Calculations on K2Co2Ge2O7 in Ama2, #40 with PBE+U yield a lattice parameter a of 14.69 Å, a unit cell dimension b of 10.11 Å and a lattice parameter c of 5.409 Å.
With PBE, we obtain for Ta3NbAl4 in I4/mmm, #139 a DOS within ~0.2 eV of E_F of 0.406 states/eV per atom.
With LDA, we obtain for ZnSnO2 in P4/nmm, #129 a conduction-band effective mass of 0.38 mₑ.
With r2SCAN, we obtain for BaCaZr2O6 in P4/mmm, #123 a formation energy per atom of -3.5 eV/atom.
Calculations on Mn2Ir3Au3 in P-4m2, #115 (lattice parameters set to Mn2Co3Au3 values) with PBEsol yield a magnetization M of 0.9 μB/atom.
Calculations on BaZrPt4 in F-43m, #216 with PBEsol yield a formation energy per atom of -0.5 eV/atom.
Calculations on Ga8P7As in R3, #146 (-1% (0001) biaxial strain) with GFN1-xTB (tight binding) yield an energy relative to the unstrained structure of 1.667 meV atom⁻¹ and a mean biaxial stress (tension positive) of -1.273 GPa.
With PET-OMat-S+D3(BJ) (machine-learned potential), we obtain for MgS in P3m1 (-1% biaxial strain in the (0001) plane) an energy relative to the unstrained structure of 1.327 meV atom⁻¹ and a mean biaxial stress (tension positive) of -0.987 GPa.
With LDA, we obtain for CsRb in P4/mmm, #123 (+3% (100) biaxial strain) a volume of 93 Å³/atom.
Calculations on Ca2TiSnO6 in Amm2 with PBE (remark: without LO-TO splitting) yield a highest optical phonon frequency at Γ of 791 cm⁻¹.
Calculations on rhombohedral BaTiO3 in R3m, #160 (+2.4% (0001) biaxial strain, out-of-plane dimension fixed) with PBE yield a directionally averaged hole effective mass (harmonic mean) of 1.514 mₑ, an energy relative to the unstrained structure of 11.89 meV atom⁻¹ and a mean biaxial stress (tension positive) of 5.894 GPa.
With PBE+U, we obtain for AgMnTaO4 in P4_322, #95 a formation energy per atom of -2.3 eV/atom.
With PET-OMAD-S (machine-learned potential), we obtain for Al2AsSb in Cm, #8 (Cm-type order, 44% pairs of dissimilar atoms) a volume of 26 Å³/atom.
With PBEsol, we obtain for Ni3AgInBi in P3m1, #156 a volume of 15 Å³/atom.
With SevenNet-l3i5 (machine-learned potential), we obtain for Fe7PtPd6 in P4/mmm, #123 (+1.5% (001) biaxial strain) a volume of 14 Å³/atom.
Calculations on Sr2HfTiO6 in Amm2, #38 (+1.5% (001) biaxial strain, out-of-plane dimension fixed) with r2SCAN (remark: doubtful) yield a directionally averaged hole effective mass (harmonic mean) of 1.384 mₑ and an energy relative to the unstrained structure of 6.789 meV atom⁻¹.
Calculations on TaBSi2 in P3m1, #156 (lattice parameters set to TaBGe2 values) with r2SCAN (remark: without LO-TO splitting) yield a highest optical phonon frequency at Γ of 578 cm⁻¹.
Calculations on TaWMoN3 in R3 with LDA (remark: doubtful: it includes the strain energy of another functional's geometry) yield a formation energy per atom of -1.2 eV/atom.
With PBE, we obtain for Mn in Im-3m, #229 (under an applied pressure of 3 GPa) a magnetization M of 0.8 μB/atom.
With r2SCAN+rVV10, we obtain for Sb2WSe6 in Aea2, #41 (remark: doubtful: the gap is so narrow that the bands may be crossed or inverted) a calculated bandgap of 0.1 eV.
With r2SCAN, we obtain for PbGePBi in R3m, #160 a DOS within ~0.2 eV of E_F of 0.359 states/eV per atom and an average band velocity magnitude at E_F of 7.336 10⁵ m/s.
With SevenNet-0 (machine-learned potential), we obtain for ZrGeO4 in I-4m2, #119 (remark: without LO-TO splitting) a highest optical phonon frequency at Γ of 685 cm⁻¹. When ZrGeO4 (I41/a) is measured, the highest zone-centre phonon is 802 cm⁻¹ (powder, Raman spectroscopy).
With PBE, we obtain for RuNbO4 in I-4m2 a formation energy per atom of -1.7 eV/atom.
Calculations on Li3LaBi2 in P-3m1 (+1% biaxial strain in the (0001) plane) with PET-OMat-S (machine-learned potential) yield a volume of 25 Å³/atom. In experiments on unstrained Li3LaBi2 (P-3m1), the volume is 24.06 Å³/atom (200 K, diffraction).